* tetragonal CSi9 (space group I-4m2, No. 119): GFN1-xTB (tight binding) volume 19.4 Å³ per atom
* hexagonal ReMoSe4 (space group P-6m2, No. 187), at 6 GPa: rev-vdW-DF2 volume 18.4 Å³ per atom
* tetragonal Pb4CI4 (space group I4/mmm, No. 139): DFT-r2SCAN volume 32.0 Å³ per atom
* orthorhombic Al3InP2As2 (space group Pmm2, No. 25): DFT-PBE volume 23.5 Å³ per atom
* CoAg (space group P63/mmc): DFT-PBEsol volume 13.7 Å³ per atom
* rhombohedral Co6Zr7 (space group R-3m, No. 166): DFT-PBEsol volume 15.6 Å³ per atom
* SnGeO4 (space group Immm): MACE-MPA-0 (machine-learned potential) volume 11.2 Å³ per atom
* monoclinic NiCoGeSi (space group P21, No. 4), +1.6% biaxial strain in the (001) plane: WC volume 11.8 Å³ per atom
* hexagonal Sn6Mn6Zr (space group P6/mmm, No. 191): CHGNet 0.3.0 (machine-learned potential) volume 17.4 Å³ per atom
* cubic Cu2S (space group Pn-3m, No. 224): DFT-r2SCAN volume 19.7 Å³ per atom; vs experiment: Cu2S (P43212): volume 15.02 Å³/atom (diffraction)
* trigonal Ga3InN3As (space group P3m1, No. 156): AM05 volume 15.2 Å³ per atom
* trigonal WHfSSe3 (space group P3m1, No. 156): rev-vdW-DF2 volume 21.8 Å³ per atom